compound; symmetry; case; experiment; theory; remark; result
cadmium manganese telluride (Cd3Mn2Te5); R-3m; alternating spin-up and spin-down (10-10) planes; -; DFT (PBEsol); -; volume 25.3 Å³/atom
NbSiCSn; R3m; 3 GPa; -; DFT (PBE); -; "lattice constant a 3.171 Å; lattice constant c 46.10 Å; density 6.249 g/cm³; mean distance to the nearest neighbour 2.206 Å; mean distance from the Nb site to its first shell of neighbours 2.942 Å"
ordered InP0.5Sb0.5; P3m1; -; -; DFT (PBE); -; "shear modulus (Hill average) 22.09 GPa; Young's modulus (Hill average) 56.89 GPa; elastic constant C11 74.86 GPa; elastic constant C12 32.98 GPa; elastic constant C13 23.41 GPa; elastic constant C33 93.67 GPa"
lanthanum yttrium oxide (La3YO6); P3m1; -; -; revPBE; -; electron effective mass 1.74 m_e
InAl2As2Sb; Imm2; -2% uniaxial strain along [001]; -; DFT (r2SCAN); -; electron effective mass 0.10 m_e
SnSi5; P3m1; -; -; GFN1-xTB (tight binding); without LO-TO splitting; highest zone-center phonon 467 cm-1
MnZn4 intermetallic; Im-3m; ε_[001] = +2%, uniaxial; -; DFT (PBE); not the ground state; magnetic moment 0.00 μB/atom
β-molybdenum disilicide; -; uniaxially strained by +2.4% along [1-100], zero transverse strain; -; HSEsol; -; calculated band gap 0.52 eV
t-selenium; -; ε_biax = -0.8% in the (0001) plane; -; PET-MAD-S 1.6+D3(BJ) (machine-learned potential); doubtful: it relaxed to a cell whose proportions differ from the given one's by over 8%; lowest optical phonon at the zone centre (negative if imaginary) 96.43 cm⁻¹
niobium mononitride (NbN); I4_1md; -; -; DFT (PBE); -; calculated smallest direct gap 0.675 eV
zirconium tungsten sulfide (ZrWS4); P-6m2; ε_biax = +2% in the (0001) plane; -; PBE+D3(BJ); doubtful: the average over energy may be far from the value at the Fermi level itself, and can even change the other way; density of states within about 0.2 eV of the Fermi level 0.204 states/eV per atom
3C-silicon carbide; F-43m; -; smallest direct gap = 6.0 eV (3C, 298 K); hybrid DFT (HSE06); -; calculated smallest direct gap 5.841 eV
sodium scandium bismuth antimonide (NaScBi2Sb2); Pm; -; -; DFT (PBE); -; formation energy -0.31 eV/atom
zirconium diselenide (ZrSe2); Fm-3m; -; -; LDA (VWN); -; mean Fermi velocity 3.363 10⁵ m/s
Co2CuAl2; R-3m; -3.6% biaxial strain in the (0001) plane; -; DFT (PBE); -; calculated band gap 0.00 eV
ordered Zr0.25Ti0.75O2; Cm; ε_biax = -3% in the (010) plane; -; rigid-ion Morse (force field); -; volume 11.7 Å³/atom
Ta2Si; I4/mcm; -; -; DFT (PBEsol); -; volume 15.8 Å³/atom
lithium calcium aluminum fluoride (LiCaAlF6); P-31m; -; -; RPBE; doubtful: it includes the strain energy of another functional's geometry; energy relative to the P-31c order 311.8 meV/atom
InAs; P4/mmm; -; InAs (F-43m): volume = 27.79 Å³/atom (diffraction); GFN1-xTB (tight binding); -; volume 22.3 Å³/atom
Ba3Ni4Ga4 intermetallic; I-43m; -; -; DFT (PBE); -; volume 21.4 Å³/atom
Ge2SSe; P21/m; -; -; rev-vdW-DF2; -; hole mass (harmonic mean over directions) 0.480 m_e
ordered Si0.5Ge0.5; P6_3/mmc; -; -; DFT (r2SCAN); -; "density of states within about 0.2 eV of the Fermi level 0.337 states/eV per atom; mean Fermi velocity 11.83 10⁵ m/s; shear modulus (Hill average) 32.62 GPa; Young's modulus (Hill average) 86.27 GPa; energy relative to the Pm structure 444.3 meV/atom; Poisson's ratio (Hill average) 0.322"
ordered TiSi0.5Ge0.5; Pmmm; +3% [010]/[001] shear strain; -; DFT (LDA); -; "density of states within about 0.2 eV of the Fermi level 0.543 states/eV per atom; energy relative to the unstrained cell -1.328 meV/atom; shear stress -0.743 GPa"
GaAlN2; P3m1; -; -; hybrid DFT (HSE06); -; calculated smallest direct gap 4.216 eV